First-principles data

SevenNet-l3i5 (machine-learned potential) predicts that SrLa2ZrO6 (R-3) (remark: without LO-TO splitting) has an ω_max(Γ) of 619 cm-1. DFT-r2SCAN gives Ca4Hf3O10 (#139) a direction-averaged hole mass m_h (harmonic mean) of 1.383 m_0. PBEsol+U gives ordered Sr0.5Ca0.5Ni2F6 (#12) (+2% biaxial strain in the (001) plane) a magnetic moment of 0.44 μB/atom. vdW-DF-C09 gives Ba2PdGa3 (#69) a density of states within about 0.4 eV of the Fermi energy of 0.688 states/eV per atom. DFT-HSE06 predicts that MgRuCuZn (Pmmm) (+3.6% biaxial strain in the (001) plane, other dimensions held) has a density of states within about 0.2 eV of the Fermi energy of 0.263 states/eV per atom and a mean carrier speed at the Fermi energy of 7.086 10⁵ m/s. DFT-HSE06 gives AgCuHgHfS4 (#82) a theoretical minimum direct energy gap of 1.865 eV. DFT-PBEsol predicts that Mn2CoZnC (#123) (remark: without LO-TO splitting) has an ω_max(Γ) of 718 cm-1. DFT-PBEsol predicts that SmAuO3 (Pm-3m) has a formation enthalpy of -1.29 eV/atom. DFT-r2SCAN gives TiCr2AlC2 (chromium titanium aluminium carbide) (#194) (+2.25% shear strain between [11-20] and [0001]) a density of states within about 0.4 eV of the Fermi energy of 0.508 states/eV per atom, a spin polarisation in the vicinity of the Fermi level of 31.06 % and a highest spin moment of any atom of 1.568 μB. TPSS predicts that VHf3S4Te4 (#156) (remark: doubtful: it includes the strain energy of another functional's geometry) has a formation enthalpy of -1.07 eV/atom. DFT (LDA) predicts that MgAl2Te4 (#40) has an average electron effective mass of 0.18 m_0. DFT-PBEsol predicts that Ti5Mo4 (#164) has an average volume per atom of 15.6 Å³ per atom. DFT-r2SCAN gives Mn3NP (#63) (no spin) an average volume per atom of 9.8 Å³ per atom. DFT-r2SCAN gives Ti2Si5C7 (#160) (-2.25% biaxial strain in the (0001) plane) an out-of-plane strain ε_⊥ for the (0001) orientation of 0.882 %. DFT-r2SCAN gives GaSeF (P63mc) an average volume per atom of 15.9 Å³ per atom. OFR2 predicts that Ti2Nb3CrN6 (#156) has a density of states within about 0.4 eV of the Fermi energy of 0.430 states/eV per atom, a spin polarisation in the vicinity of the Fermi level of 0.71 % and a highest spin moment of any atom of 2.357 μB. HISS gives Sc3Rh2Pt (#123) (-3% biaxial strain in the (001) plane) a theoretical band gap E_g of 0.00 eV. PBEsol+D3 gives CaCdOS (#186) (+0.5% uniaxial strain along [0001]) a theoretical minimum direct energy gap of 1.595 eV. DFT-PBEsol predicts that Mg2TeSO8 (#115) (remark: doubtful) has a direction-averaged hole mass m_h (harmonic mean) of 3.363 m_0. SCAN+rVV10 predicts that AlN (aluminium nitride) (#216) (at 3 GPa) has an average volume per atom of 10.2 Å³ per atom. When AlN (P63mc) at ambient pressure is measured, the volume is 10.43 Å³/atom (diffraction). MACE-MPA-0 (machine-learned potential) predicts that BaRu3Cu2 (P6/mmm) has a formation enthalpy of 0.42 eV/atom. PET-OMat-S (machine-learned potential) predicts that PrRhNiSnSb (#129) (remark: without LO-TO splitting) has an ω_max(Γ) of 246 cm-1. r²SCAN+rVV10 predicts that Ti3PO2 (#164) has a density of states within about 0.2 eV of the Fermi energy of 0.702 states/eV per atom. HISS+SOC predicts that ScTaS4 (#10) (+1.6% biaxial strain in the (100) plane) has a theoretical minimum direct energy gap of 1.317 eV.